With r2SCAN+U, we obtain for MnNi₃O₆ (#146) a volume of 9.3 Å³ per atom.

Calculations on Nb7In (Im-3m) with r2SCAN+rVV10 yield a volume of 18.2 Å³ per atom.

With HSE, we obtain for BaC2O5 (Cm) a volume of 14.5 Å³ per atom.

With GGA-PBEsol, we obtain for Ru₂ThZr (#225) a volume of 19.1 Å³ per atom.

Calculations on C₄OScZr₄ (#139) with r²SCAN yield a volume of 12.8 Å³ per atom.

With r²SCAN, we obtain for ClHf₂N₂ (#164) a volume of 15.5 Å³ per atom.

Calculations on GePd₇ (#225) with r²SCAN yield a volume of 14.8 Å³ per atom.

With GGA-PBEsol, we obtain for NbSe₂ (niobium(IV) selenide) (#194) a volume of 20.9 Å³ per atom. Experiment gives it a volume of 21.44 Å³/atom (diffraction).

With r2SCAN+rVV10, we obtain for CsInO₂ (#92) a volume of 21.0 Å³ per atom.

Calculations on WO₃ (tungstic oxide) (#157) (no spin) with r²SCAN yield a volume of 15.1 Å³ per atom. In experiments on WO3 (P21/c), the volume is 13.22 Å³/atom (diffraction).

With r²SCAN, we obtain for Mg3B5C (Amm2) a volume of 9.1 Å³ per atom.

Calculations on AgAsP₄Si₃Zn (#1) with r²SCAN yield a volume of 19.7 Å³ per atom.

Calculations on Ac₂HgPd (#38) with r²SCAN yield a volume of 31.2 Å³ per atom.

With r2SCAN+rVV10, we obtain for FeGaN2 (I-42d) a volume of 11.2 Å³ per atom.

Calculations on Ca₃N₃Re (#63) with r²SCAN yield a volume of 15.8 Å³ per atom.

With r²SCAN, we obtain for GaGe₄InNa₂ (#9) a volume of 22.3 Å³ per atom.

With r²SCAN, we obtain for CaIrSi (P4/nmm) a volume of 19.7 Å³ per atom.

Calculations on BaCu₂O₄ (#65) with HSE yield a volume of 15.8 Å³ per atom.

With r²SCAN, we obtain for La4Tl3 (R-3) a volume of 32.0 Å³ per atom.

With r2SCAN+rVV10, we obtain for GaSeSi₂ (#156) a volume of 22.4 Å³ per atom.

Calculations on HMo₃V₂ (#119) with r²SCAN yield a volume of 12.7 Å³ per atom.

Calculations on AgGaSi2As4 (I-4) with r²SCAN yield a volume of 22.3 Å³ per atom.

Calculations on Nb₂O₁₂Sr₂ThW (#15) with r²SCAN yield a volume of 14.0 Å³ per atom.

With r²SCAN, we obtain for AlBaGe (#194) a volume of 28.4 Å³ per atom.